Computed values

Calculations on InAl3O6 in R3, no. 146 with LDA yield a ρ of 5.234 g/cm3, a mean NN distance of 1.885 Å, a cell length a of 4.927 Å, a lattice parameter c of 13.21 Å and an Al–neighbour distance averaged over the 6 closest atoms of 1.920 Å.
With rev-vdW-DF2, we obtain for Sn3GeAsS2Cl in Pm, no. 6 an E_f of -0.46 eV atom⁻¹.
With PBE, we obtain for the (001) surface of NiBi2 in C2/m (21.8 Å film) a γ_surf of 0.24 J m⁻².
With PBE, we obtain for the Ag_In defect in indium in Im-3m, no. 229 (1 in 32) a cell length a of 3.800 Å, a mean distance between the dopant and its 8 nearest neighbours of 3.111 Å and a change in average atomic volume of -1.386 %.
Calculations on In5AlN6 in P3m1, no. 156 with LDA yield a calculated E_gap (HOMO-LUMO) of 0.054 eV.
Calculations on the (010) surface of Ge4Si3C in Cm (5.6 Å film) with PBEsol (remark: doubtful: the cells may differ in a second way, such as a distortion that only some of them made, so their differences needn't come from the stated change) yield a γ_surf of 0.86 J m⁻².
Calculations on TiTaWN3 in P3m1 with PBEsol yield an electronic density of states near the Fermi level (within about 0.4 eV) of 0.278 states/eV per atom.
Calculations on a (11-20)-oriented InAlSb2 surface in R3m, no. 160 (6.7 Å film) with PBE yield a valence band maximum below the vacuum level of 4.73 eV.
With MACE-MPA-0 (machine-learned potential), we obtain for the neutral As_In defect (next to 3 As and 1 P) in In3PAs2 in P3m1, no. 156 (24-atom cell, from the pure elements) an energy of formation of 1.40 eV.
With vdW-DF-cx, we obtain for a sheet of MnFeSSe in Pmm2 (1 layer) (remark: doubtful: it includes the strain energy of another functional's geometry) an E_f of -0.28 eV atom⁻¹.
Calculations on the neutral H_i defect in CdZnSSe in P3m1, no. 156 (36-atom cell, from the pure elements) with PBEsol yield an energy of formation of 1.69 eV.
Calculations on the neutral Mg_Zn defect in MgZn3O4 in Pm-3m, no. 221 (32-atom cell) with TPSS yield a calculated maximum gap around the Fermi energy of 1.210 eV and a calculated E_gap (HOMO-LUMO) of 1.210 eV. In the lab, MgZn3O4 (alloy, P63mc) shows a band gap of 3.83 eV (film, optical absorption).
With PBEsol, we obtain for MgBi2O6 in Pmn21, no. 31 a bulk modulus K of 92 GPa.
Calculations on the neutral Ga_Te defect (site 2 of 2) in InGa3Te2S2 in P3m1, no. 156 (32-atom cell) with PBE+D3(BJ) yield an average outward displacement of the defect's nearest neighbors of 0.086 Å and a maximum host-atom displacement Δr_max of 0.111 Å.
Calculations on a (100)-oriented AlGa2PAs2 surface in Imm2, no. 44 (8.0 Å film) with HSE06@PBE yield a valence band maximum below the vacuum level of 5.62 eV.
Calculations on Pb2Sb3AsO12 in P312, no. 149 with SevenNet-l3i5 (machine-learned potential) yield a bulk modulus K of 95 GPa.